DFT results

| crystal | space group | system | functional | remark | result | measured |
|---|---|---|---|---|---|---|
| MoWTe4 | P-6m2 | +1.5% biaxial strain parallel to (0001) | GW (G0W0 from PBE) | - | theoretical E_g 0.99 eV | - |
| Mo3WS4Se4 | P3m1 | shear strain of +3.6% between the [11-20] and [1-100] directions | PBE+D3(BJ) | doubtful: the gap is so narrow that the bands may be inverted | m_h* (harmonic average over directions) 1.169 m_e | - |
| Li8SiGeO8 | Amm2 | uniaxially strained by -0.5% along [010] | PET-MAD-S 1.6 (machine-learned potential) | - | E(ε) − E(0) 0.129 meV per atom; σ_uniaxial (tensile > 0) -0.884 GPa | - |
| InAlSc2N4 | Cm | - | r²SCAN+D3(BJ)-ATM | - | mean atomic volume 10.9 A^3/atom | - |
| CaBaO2 | P-6m2 | - | rigid-ion Morse (force field) | - | elastic constant C44 32.35 GPa | - |
| FeLi2OF3 | P4_1 | - | r2SCAN meta-GGA | - | largest atomic spin magnetic moment 4.080 μB | - |
| Ti2CGe MAX phase | P6_3/mmc | uniaxially strained by +2% along [0001] | SevenNet-l3i5 (machine-learned potential) | - | mean atomic volume 13.6 A^3/atom | - |
| CdBa2HgO4 | P4/mmm | - | DFT (PBEsol) | - | theoretical E_g 0.00 eV | - |
| Al8Cd2PtNi | P2/m | +0.75% biaxial strain parallel to (001) | DFT (PBEsol) | - | density of states N(E) averaged over approximately E_F ± 0.4 eV 0.311 states/eV per atom; E(ε) − E(0) 0.973 meV per atom; average in-plane stress (σ_xx + σ_yy)/2 (tensile > 0) 1.125 GPa | - |
| Ge2SbGaTe5 | P3m1 | -1.5% biaxial strain parallel to (0001) | DFT-LDA | - | mean atomic volume 26.0 A^3/atom | - |
| HfMg4SiO8 | C2/m | - | r2SCAN meta-GGA | - | min. Si–1NN distance 1.783 Å; first-shell Si bond distance (max.) 1.887 Å | - |
| ZB indium monophosphide | - | -2% biaxial strain parallel to (001) | CHGNet 0.3.0 (machine-learned potential) | - | mean atomic volume 26.1 A^3/atom | unstrained InP (F-43m): volume = 25.41 Å³/atom (diffraction) |
| Re3B | Cmcm | -0.5% biaxial strain parallel to (001) | PET-OMat-S (machine-learned potential) | - | mean atomic volume 12.5 A^3/atom | unstrained Re3B (Cmcm): volume = 12.21 Å³/atom (diffraction) |
| Ba3Al2Sn2 | Immm | - | AM05 | - | density of states N(E) averaged over approximately E_F ± 0.2 eV 0.383 states/eV per atom | - |
| Bi2Sr4PN | Amm2 | - | DFT-LDA | doubtful: it includes the strain energy of another functional's geometry | formation energy from the elements -0.91 eV per atom | - |
| FePd | C2/m | cell parameters taken from NiFe | DFT (PBEsol) | - | density of states N(E) averaged over approximately E_F ± 0.2 eV 0.847 states/eV per atom; average electron speed at the Fermi level 3.094 10⁵ m/s; spin polarization ratio near the Fermi energy -9.34 %; largest atomic spin magnetic moment 2.493 μB | unstrained FePd (CuAuI type, P4/mmm): ordered moment = 2.85 μB (for Fe) |
| TaTiSeTe3 | P3m1 | cell parameters taken from WTaSeTe3 | rev-vdW-DF2 | - | density of states N(E) averaged over approximately E_F ± 0.2 eV 0.913 states/eV per atom | - |
| Ag2AlBZrO6 | R3m | - | PBE0@PBE | - | theoretical E_g 3.29 eV | - |
| LiHTe | Pmc2_1 | - | PBE+D3(BJ) | - | m_h* (harmonic average over directions) 0.573 m_e | - |
| NaYGe2O6 | P4/mmm | - | HSE06@PBE | - | theoretical E_g 2.80 eV | - |
| HgMgSeTe | R3m | - | PET-OMat-S (machine-learned potential) | without LO-TO splitting | maximum zone-center phonon frequency (no LO-TO splitting) 231 1/cm | - |
| RuZrPb2O6 | Fm-3m | - | DFT (PBEsol) | - | density of states N(E) averaged over approximately E_F ± 0.2 eV 0.302 states/eV per atom; spin polarization ratio near the Fermi energy -78.42 %; largest atomic spin magnetic moment 1.030 μB | - |
| cubic diamond (carbon) | - | under 6 GPa pressure | r2SCAN meta-GGA | - | effective mass of electrons 0.38 m_e | C (diamond, Fd-3m) at ambient pressure: electron mass = 0.386 m_e (single crystal, conductivity, time-resolved cyclotron resonance) |
| AlGaSb2 | Cm | shear strain of +2.25% between the [100] and [010] directions | DFT (PBE) | - | m_h* (harmonic average over directions) 0.080 m_e; E(ε) − E(0) 1.126 meV per atom; τ_shear 0.534 GPa | - |
| hexagonal-diamond germanium | - | +3.6% biaxial strain parallel to (10-10) | DFT (PBE) | - | mean atomic volume 25.5 A^3/atom | unstrained Ge (Fd-3m): volume = 22.63 Å³/atom (298 K, diffraction) |
| MoNbS4 | P-6m2 | uniaxially strained by -1.5% along [11-20] | GFN1-xTB (tight binding) | - | mean atomic volume 16.9 A^3/atom | - |
| SnGe5N8 | R-3m | uniaxially strained by +2% along [1-100] | PET-OMat-S (machine-learned potential) | - | mean atomic volume 11.0 A^3/atom | - |
| molybdite (molybdic anhydride) | - | - | HSE06@PBE | - | theoretical lowest direct band-gap energy E_dir 4.268 eV | MoO3 (orthorhombic alpha-MoO3, Pnma): smallest direct gap = 3.2 eV (nanostructure, diffuse reflectance spectroscopy) |
| InGaAsSb | R3m | - | PET-OMat-S (machine-learned potential) | - | formation energy from the elements -0.20 eV per atom | - |
| W2SeO9 | P4/mmm | under 3 GPa pressure | MACE-MPA-0 (machine-learned potential) | - | mean atomic volume 13.7 A^3/atom | - |
| Zr2CN | P4/mmm | - | r2SCAN meta-GGA | - | wavenumber of the lowest-lying optical phonon at the Brillouin zone centre (negative if imaginary) 212.7 1/cm | - |
| AlInSc3N5 | R3m | - | PET-OMat-S (machine-learned potential) | - | wavenumber of the lowest-lying optical phonon at the Brillouin zone centre (negative if imaginary) 94.87 1/cm | - |